Computed values

1. LiIr₂Ge (space group Fm3̄m): DFT-r2SCAN cell volume per atom 12.8 Å^3/atom
2. Zn30OTe24S5 (space group P1): HSEsol cell volume per atom 25.6 Å^3/atom
3. Ca3Ag2Al7 (space group R-3m): DFT-r2SCAN cell volume per atom 20.2 Å^3/atom; vs experiment: volume 20.31 Å³/atom (diffraction)
4. Te₂₄O₄₉ (space group P1): r²SCAN+rVV10 cell volume per atom 14.5 Å^3/atom
5. Si₅O(PO₄)₆ (space group R3̄): r²SCAN+rVV10 cell volume per atom 11.9 Å^3/atom
6. CsNi₂B₂ (space group Pmm2): DFT-r2SCAN cell volume per atom 19.7 Å^3/atom
7. Ca₂MgTe₃ (space group P6₃/mcm): r²SCAN+rVV10 cell volume per atom 30.1 Å^3/atom
8. HoPt₃ (space group Pm3̄m): DFT-r2SCAN cell volume per atom 16.9 Å^3/atom; vs experiment: volume 16.71 Å³/atom (diffraction)
9. Co3Ir3Al2 (space group P4/mmm): DFT-r2SCAN cell volume per atom 12.7 Å^3/atom
10. NbTlB (space group Cmcm): DFT-r2SCAN cell volume per atom 16.8 Å^3/atom
11. Ca3IrN (space group Pnma): DFT-r2SCAN cell volume per atom 20.6 Å^3/atom
12. TiCrFe₂Sb₂ (space group I4̄2d): DFT-PBEsol cell volume per atom 15.8 Å^3/atom
13. BaLaPd2 (space group P21/m): DFT-r2SCAN cell volume per atom 28.1 Å^3/atom
14. CaBeAlPN₄ (space group P3₁): DFT-r2SCAN cell volume per atom 10.1 Å^3/atom
15. AlTaCl₈ (space group C2/m): r²SCAN+rVV10 cell volume per atom 26.6 Å^3/atom
16. Nb₁₆Co₁₆GaGe₁₅ (space group I4̄3m): DFT-r2SCAN cell volume per atom 15.2 Å^3/atom
17. Gd₂IrTe (space group Pnma): r²SCAN+rVV10 cell volume per atom 25.9 Å^3/atom
18. Ti3Hg2B4 (space group Immm): DFT-r2SCAN cell volume per atom 12.4 Å^3/atom
19. FePt₂Hg (space group P4/mmm): DFT-r2SCAN cell volume per atom 15.9 Å^3/atom
20. Zr₅Sb₃O (space group Pnma): DFT-r2SCAN cell volume per atom 21.5 Å^3/atom
21. BaCaZn (space group P4/nmm): DFT-r2SCAN cell volume per atom 36.2 Å^3/atom
22. InAlO3 (space group R-3): DFT-r2SCAN cell volume per atom 10.5 Å^3/atom
23. RuPdSi₂ (space group P2₁): DFT-r2SCAN cell volume per atom 13.2 Å^3/atom
24. CaAl₂O₄ (space group P2₁/c), without spin polarization: DFT-r2SCAN cell volume per atom 12.5 Å^3/atom; vs experiment: CaAl2O4 (P21/c): volume 12.76 Å³/atom (diffraction)
25. CsCdAl₂P₃ (space group Ama2): DFT-r2SCAN cell volume per atom 24.4 Å^3/atom
26. MgZr2Ta3C6 (space group C2/m): DFT-r2SCAN cell volume per atom 11.8 Å^3/atom
27. PtSnF₆ (space group R3̄): DFT-r2SCAN cell volume per atom 14.3 Å^3/atom
28. RbAlTaO₃F₃ (space group Ima2): DFT-r2SCAN cell volume per atom 14.4 Å^3/atom
29. Zr₆AgAu₂ (space group Fmmm): DFT-PBEsol cell volume per atom 20.5 Å^3/atom
30. Ba3AgAu (space group Pnma): r²SCAN+rVV10 cell volume per atom 39.5 Å^3/atom
31. CsK₂ (space group Fd3̄m): DFT-PBEsol cell volume per atom 84.1 Å^3/atom; vs experiment: CsK2 (P63/mmc): volume 87.50 Å³/atom (diffraction)
32. BaRu₂O₆ (space group P3̄1m): DFT-r2SCAN cell volume per atom 14.9 Å^3/atom